Simulation summary

With PET-OMat-S (machine-learned potential), we obtain for L10 FeNi2Ga [I4/mmm] a shear modulus (Hill average) of 57.55 GPa, a Young's modulus (Hill average) of 154.4 GPa, an elastic constant C11 of 209.2 GPa, an elastic constant C12 of 123.4 GPa, an elastic constant C13 of 149.3 GPa and an elastic constant C33 of 205.9 GPa.
Calculations on Ge2TiTe4 [C2/m] with DFT (PBEsol) yield a density of states within about 0.2 eV of the Fermi level of 0.375 states/eV per atom.
With WC, we obtain for Cr2Co [Fd-3m, no. 227] (on the lattice of Cr2Ru) a density of states within about 0.2 eV of the Fermi level of 1.107 states/eV per atom, a spin polarisation near the Fermi level of -0.14 % and a largest spin moment on one atom of 0.744 μB.
Calculations on NiO [Fm-3m, no. 225] (+1.6% biaxial strain in the (001) plane, other dimensions held) with DFT (PBEsol) (remark: not the ground state) yield a calculated band gap of 0.00 eV. Experiment gives unstrained NiO (rocksalt (cubic), Fm-3m) a band gap of 4.0 eV.
With MACE-MPA-0 (machine-learned potential), we obtain for ScHfCoZn [P4mm, no. 99] (remark: without LO-TO splitting) a top optical phonon of 191 cm⁻¹.
With HSE06+BSE, we obtain for SrCdF4 [Cmcm, no. 63] a binding energy of the lowest direct exciton of 1.359 eV, an energy of the lowest bright exciton of 4.236 eV and a refractive index at 589 nm with excitons of 1.542.
With r²SCAN+D3(BJ), we obtain for C12H8AgN5O3 [C2, no. 5] a hole mass (harmonic mean over directions) of 4.003 m_e.
With hybrid DFT (HSE06), we obtain for W2B [I4/mcm] (at 6 GPa) a density of states within about 0.2 eV of the Fermi level of 0.422 states/eV per atom.
With DFT (r2SCAN), we obtain for Ru3OsTe4Se4 [C2/m, no. 12] (+1.5% uniaxial strain along [100], other dimensions held) an energy relative to the unstrained cell of 2.543 meV/atom and a uniaxial stress, positive in tension of 2.663 GPa.
With DFT (r2SCAN), we obtain for NpAl3 [Pm-3m, no. 221] (+4.5% uniaxial strain along [110], other dimensions held) (remark: not the ground state) a net moment of 0.99 μB per atom.
Calculations on Pu [Fm-3m, no. 225] with DFT-LDA (remark: not the ground state) yield a density of states within about 0.2 eV of the Fermi level of 4.726 states/eV per atom, a mean Fermi velocity of 2.061 10⁵ m/s, a spin polarisation near the Fermi level of 66.99 % and a largest spin moment on one atom of 3.631 μB.
With DFT-LDA, we obtain for TaW2Re4 [I4mm, no. 107] (remark: doubtful: it includes the strain energy of another functional's geometry) an energy of formation of 0.09 eV per atom.
With SOGGA, we obtain for RhCo3Al4 [P4/mmm] (+2.25% uniaxial strain along [001], other dimensions held) a calculated band gap of 0.00 eV.
With PET-OMat-S (machine-learned potential), we obtain for PtCo4 [I4/m] a volume of 11.9 Å³ per atom.
Calculations on CsRbSnF6 [P312, no. 149] with SevenNet-l3i5 (machine-learned potential) yield an elastic constant C44 of 7.01 GPa, a Poisson's ratio (Hill average) of 0.314, a longitudinal speed of sound in a polycrystal of 2.684 km/s, a transverse speed of sound in a polycrystal of 1.397 km/s and an elastic Debye temperature of 159.1 K.
With DFT (PBEsol), we obtain for Pd6CoAl2 [Fmmm] (-1% biaxial strain in the (001) plane) a density of states within about 0.2 eV of the Fermi level of 0.840 states/eV per atom, a spin polarisation near the Fermi level of -58.75 %, a largest spin moment on one atom of 1.723 μB, an energy relative to the unstrained cell of 1.838 meV/atom and a mean in-plane stress, positive in tension of -2.223 GPa.